| crystal | symmetry | case | method | result |
|---|---|---|---|---|
| Sr4MgRe2O12 | R-3 | - | DFT-r2SCAN | calculated density 6.25 g/cc; signed distance to the hull of all other phases (positive above) 34 meV atom⁻¹ |
| monoclinic LiMgCl3(001) surface | C2/m, #12 | - | band alignment in G0W0 (on r²SCAN's bands) | ionization energy (G0W0) 10.00 eV; electron affinity χ of the lowest-energy surface from G_0W_0 1.44 eV |
| La2Fe | P42/mnm | (110) surface, no spin | DFT-PBE | surface energy σ 0.64 J/m2 |
| +0.5%-strained surface with H3CO–Si(O)(O)–Si–NH2 dimers | - | - | DFT-PBE | destabilization energy from strain and crowding 0.70 eV per dimer; ionisation potential 3.80 eV |
| HfO2: the (−111) surface of monoclinic HfO2 with 2 F and 2 H added, and 1 O removed, structure 392f44 | - | - | PBEsol | energy relative to the starting structure -1.87 eV |
| vacancy-ordered double perovskite potassium hexachlorostannate(110) surface | Fm-3m, #225 | - | r²SCAN+rVV10 | surface energy σ 0.19 J/m2 |
| tetragonal CsTaN2 | I-42d, #122 | - | r²SCAN+rVV10 | total magnetic moment per atom 0.00 μB/atom |
| orthorhombic MgInCl3 | Pnma, #62 | - | a hybrid's calculation of manganese's light (HSE06 ΔSCF on r²SCAN+U's structure, scaled to measurement) | Mn²⁺ photoluminescence (PL) energy 1.76 eV |